crystal & symmetry & case & experiment & theory & average volume per atom [Å³ per atom] \\
\hline
C10H8I2N2Pt & C2/c & pressurized to 1 GPa & C10H8I2N2Pt (C2/c) at ambient pressure: volume = 13.24 Å³/atom (295 K, diffraction) & r2SCAN+D3(BJ)-ATM & 12.1 \\
Y6ScGaN8 & P2/m & (001) biaxial strain, ε = -1.5% & - & GGA-PBEsol & 13.0 \\
Au5Al & P4/mmm & - & - & r2SCAN meta-GGA & 17.0 \\
ZnSiO3 (zinc metasilicate) & Ibam & -2% strain applied along the [001] axis & unstrained ZnSiO3 (C2/c): volume = 11.05 Å³/atom (diffraction) & r2SCAN meta-GGA & 13.9 \\
MgCdPbHgSe4 & I-4 & pressurized to 3 GPa & - & r2SCAN meta-GGA & 29.1 \\
ZnHgS2 & P21/m & - & - & DFT-LDA & 21.2 \\
BaHfSe3 & I4/mcm & - & - & GGA-PBEsol & 27.0 \\
Ba2PbS3 & P-3m1 & - & - & r2SCAN meta-GGA & 30.9 \\
HfTa3C4 & C2/m & - & - & GGA-PBEsol & 11.2 \\
WRuCu & I4mm & -2% biaxial strain in the (110) plane & - & GGA-PBEsol & 13.2 \\
Ga5NAs3Sb & R3m & - & - & GGA-PBEsol & 21.5 \\
Ta5CN4 & R-3m & - & - & r2SCAN meta-GGA & 10.8 \\
Ti5Te4 & I4/m & (100) biaxial strain, ε = +1.6% & unstrained Ti5Te4 (I4/m): volume = 21.65 Å³/atom (diffraction) & r2SCAN meta-GGA & 22.0 \\
Sb8S9 & R-3m & - & - & r2SCAN+D3(BJ) & 25.2 \\
Cs2CrClBr5 & I4mm & - & - & SOGGA & 31.2 \\
La2Rh3Ag & R-3m & - & - & r2SCAN+D3(BJ)-ATM & 19.3 \\